DFT results

Crystal & Space group & System & experiment & Theory & Remark & Result \\
\hline
RuRhAl$_2$ & P4/mmm & uniaxial strain ∥ [110]: +2%, transverse dimensions constant & - & MACE-MPA-0 (machine-learned potential) & - & strain-induced change in total energy 6.078 meV atom⁻¹; uniaxial stress σ (positive in tension) 7.012 GPa \\
AgCo & R-3m & on the lattice of RhCo & - & PBE & - & mean nearest-neighbour distance 2.610 Å; Ag-site bond length averaged over the 12 nearest neighbours 2.626 Å \\
AgCu2Sb & R-3m & at 4.5 GPa & - & LAK & - & calculated VBM–CBM gap 0.00 eV \\
Na5Cl3Br2 & Immm & - & - & PBE & doubtful: it includes the strain energy of another functional's geometry & formation energy per atom -1.76 eV atom⁻¹ \\
ZrTaSe$_4$ & P$\bar{3}$m1 & - & - & PBE+D3(BJ) & - & formation energy per atom -1.04 eV atom⁻¹ \\
ordered Sn$_{0.5}$Si$_{0.125}$Ge$_{0.375}$ & P3m1 & (0001) in-plane biaxial strain of -1.5% & - & PET-MAD-S 1.6 (machine-learned potential) & - & strain-induced change in total energy 4.548 meV atom⁻¹; mean in-plane stress (negative in compression) -1.726 GPa \\
Cu$_3$In$_4$ & I4/mmm & (100) in-plane biaxial strain of -1.5% & - & r2SCAN & - & V/N 19.0 A^3/atom \\
TiN & Fm$\bar{3}$m & constrained to the ZrN lattice & unstrained TiN (cubic, Fm-3m): shear modulus 192 GPa; unstrained TiN (rock-salt, Fm-3m): Young's modulus 466 GPa & PBEsol & - & density of states within about 0.2 eV of the Fermi energy 0.578 states/eV per atom; mean Fermi speed 5.529 10⁵ m/s; Voigt–Reuss–Hill shear modulus 87.05 GPa; Hill Young's modulus E$_H$ 196.3 GPa; second-order elastic constant C$_{11}$ 153.3 GPa; second-order elastic constant C$_{12}$ 55.20 GPa \\
ordered Nb$_{0.8}$Ta$_{0.2}$N & I4/mmm & - & - & PET-OMat-S (machine-learned potential) & - & second-order elastic constant C$_{44}$ 34.22 GPa; Hill-averaged Poisson ratio 0.363 \\
Fe$_2$CoNi & P4/mmm & shear strain of +3% between the [001] and [100] directions & - & EAM (force field) & - & strain-induced change in total energy 3.760 meV atom⁻¹; shear stress 3.494 GPa \\
InGa$_4$AlP$_6$ & P3m1 & constrained to the InGa$_4$AlAs$_6$ lattice & - & r2SCAN & - & mean nearest-neighbour distance 2.471 Å; P-site bond length averaged over the 4 nearest neighbours 2.488 Å \\
Sn3Pb3Si2 & P3m1 & - & - & SevenNet-l3i5 (machine-learned potential) & - & V/N 35.1 A^3/atom \\
IrCo$_2$Ni & Pmm2 & - & - & r²SCAN+rVV10 & - & net spin moment 1.30 μ_B/atom \\
chalcopyrite AgGaSe$_2$ & I$\bar{4}$2d & - & C11 80.1 GPa (inelastic neutron scattering), C12 51.6 GPa (inelastic neutron scattering), C13 52.6 GPa (inelastic neutron scattering) & PBE+D3 & - & Voigt–Reuss–Hill shear modulus 16.32 GPa; Hill Young's modulus E$_H$ 44.69 GPa; second-order elastic constant C$_{11}$ 75.31 GPa; second-order elastic constant C$_{12}$ 49.45 GPa; second-order elastic constant C$_{13}$ 50.28 GPa \\
NaLiTaNbO$_6$ & C2 & -1.5% strain applied along the [001] axis & - & HSE06@PBE & - & calculated direct gap E$_g$,dir 5.925 eV \\
LiScO$_2$ & P4$_1$2$_1$2 & - & - & PBEsol & - & min. optical phonon freq. at Γ (imag. as negative) 81.08 cm-1; average high-frequency dielectric constant 3.466; mean long-wavelength refractive index 1.862; birefringence Δn (n$_e$ − n$_o$) -0.068 \\
Mg$_6$ZnO$_7$ & R$\bar{3}$m & (11$\bar{2}$0) in-plane biaxial strain of -0.5% & - & PET-OMAD-S+D3(BJ) (machine-learned potential) & - & strain-induced change in total energy 0.579 meV atom⁻¹; mean in-plane stress (negative in compression) -2.014 GPa \\
Co2Ni3Si10 & R-3m & - & - & PBEsol & - & V/N 12.7 A^3/atom \\
HfWAl & P$\bar{6}$m2 & - & - & r2SCAN & - & total DOS at the Fermi energy 0.378 states/eV per atom; mean Fermi speed 6.521 10⁵ m/s \\
huanzalaite (MgWO$_4$) & - & - & refractive index 2.167 (at 1064 nm, greatest principal value, prisms) & PBEsol & - & min. optical phonon freq. at Γ (imag. as negative) 100.7 cm-1; average high-frequency dielectric constant 4.429; mean long-wavelength refractive index 2.104 \\
VPO5 & C2/m & +4.5% shear strain between [010] and [100] & - & PET-OMAD-S (machine-learned potential) & - & strain-induced change in total energy 0.497 meV atom⁻¹; shear stress 0.338 GPa \\
PtMoSe3Te & P3m1 & - & - & PBEsol & - & density of states within about 0.2 eV of the Fermi energy 0.551 states/eV per atom \\
SnMgO$_2$ & P4mm & under an applied pressure of 3 GPa & - & r²SCAN+rVV10 & - & calculated direct gap E$_g$,dir 2.108 eV \\
TiSnNbS$_6$ & Cm & constrained to the TiSnNbSe$_6$ lattice & - & PBE+D3(BJ) & - & mean nearest-neighbour distance 2.475 Å; S-site bond length averaged over the 3 nearest neighbours 2.536 Å \\